Calculated properties

| Crystal | Symmetry | System | Functional | Remark | Result | measured |
|---|---|---|---|---|---|---|
| HfGeO4 | Cmmm | - | PBEsol | - | mean atomic volume 10.9 Å³ per atom | HfGeO4 (I41/a): volume = 10.34 Å³/atom (diffraction) |
| Al4 Ta1 Ti1(0 1 0) surface | Amm2 | 5.9 Å film | r²SCAN+SOC | - | calculated VBM–CBM gap 0.00 eV | - |
| ordered Zr₀.₅Hf₀.₅N | P4/mmm | - | r2SCAN | - | mean atomic volume 11.8 Å³ per atom | - |
| Hg3 Se1 Te2(11-20) surface | P3m1 | 9.1 Å film | HSE06 | - | calculated VBM–CBM gap 1.24 eV | - |
| Nb1 O4 V1(0 1 0) surface | P2₁/c | 7.1 Å film | SevenNet-0 (machine-learned potential) | - | γ_surf 0.86 J m⁻² | - |
| Cl1 Te1 Y1(11-20) surface | P6₃mc | 8.5 Å film | HSE06@PBE | - | calculated VBM–CBM gap 2.78 eV | - |
| Au2 Ti1(0 0 1) surface | I4/mmm | 4.2 Å film | r2SCAN | - | WF 4.83 eV | - |
| beta-Ga₂O₃(1 0 0) surface | C2/m | 12.1 Å film | HSE06@PBE | - | calculated VBM–CBM gap 3.65 eV | bulk Ga2O3 (β, C2/m): optical gap = 4.7 eV (single crystal, (100) face, UV transmission) |
| Ga1 Ge1 Te1 | R-3m | 2D slab, 2 layers | LDA | - | valence band maximum below the vacuum level 4.81 eV | - |
| Al4N3P | P3m1 | neutral Li interstitial, 32-atom cell | PBE | - | electronic density of states near the Fermi level (within about 0.4 eV) 0.114 states/eV per atom | - |
| I1 Na1(0 0 1) surface | Fm-3m | 12.8 Å film | TPSS | - | conduction band minimum below the vacuum level 1.95 eV | I1 Na1 (Fm-3m): electron affinity = 1.5 eV |
| α-PtO₂ | P-3m1 | 2D slab, 1 layer | SevenNet-l3i5+D3(BJ) (machine-learned potential) | - | energy of cleavage 0.65 J m⁻² | - |
| ordered Hf₀.₅Ti₀.₅O₂ | I-4m2 | - | PBEsol | - | mean atomic volume 12.6 Å³ per atom | - |
| C5 Si4 Ti1 | R3m | neutral Si-on-Ti antisite, 40-atom cell, from the pure elements | PBEsol | - | formation enthalpy -0.31 eV | - |
| wurtzite CdSe | - | neutral Cd monovacancy, 36-atom cell, Cd-rich | SevenNet-l3i5 (machine-learned potential) | - | formation enthalpy 2.65 eV | - |
| Pd3 Si3 Ta1 Ti2 | Amm2 | - | PBE | - | calculated VBM–CBM gap 0.00 eV | - |
| GeSiC | Imm2 | (010) surface, 3.4 Å film | PBEsol | - | nearest-neighbor distance averaged over all atoms 1.953 Å; vertical distance between the film's topmost and bottommost nuclei 5.667 Å; smallest interatomic separation 1.880 Å | - |
| Co3 Fe3 Mn2 | R-3m | - | r2SCAN | doubtful: it includes the strain energy of another functional's geometry | E_f -0.05 eV/atom | - |
| Mo2TaNbO8 | Cmm2 | - | r2SCAN | doubtful: it includes the strain energy of another functional's geometry | E_f -2.47 eV/atom | - |
| ordered Zr₀.₅Ti₀.₅N | R-3m | neutral N monovacancy, 28-atom cell | r2SCAN | - | electronic density of states near the Fermi level (within about 0.4 eV) 0.402 states/eV per atom | - |
| N1 W1(10-10) surface | P6₃mc | 10.1 Å film | PBE | - | γ_surf 1.04 J m⁻² | - |
| half-Heusler LiZnAs | F-43m | - | BLYP | - | polycrystalline shear modulus in the Voigt-Reuss-Hill approximation 34.80 GPa; Young's modulus E in the Hill approximation 83.48 GPa; elastic constant C11 89.50 GPa; elastic constant C12 24.65 GPa; elastic constant C44 36.48 GPa; νH 0.199 | - |
| hexagonal close-packed Tb(0001) surface | - | 5.8 Å film | PBEsol | not the ground state; doubtful: it includes the strain energy of another functional's geometry | γ_surf 0.09 J m⁻² | - |
| Pb2ZrTiO6 | Amm2 | - | PBE | without LO-TO splitting | highest phonon wavenumber at q = 0 (without LO–TO splitting) 784 cm-1 | - |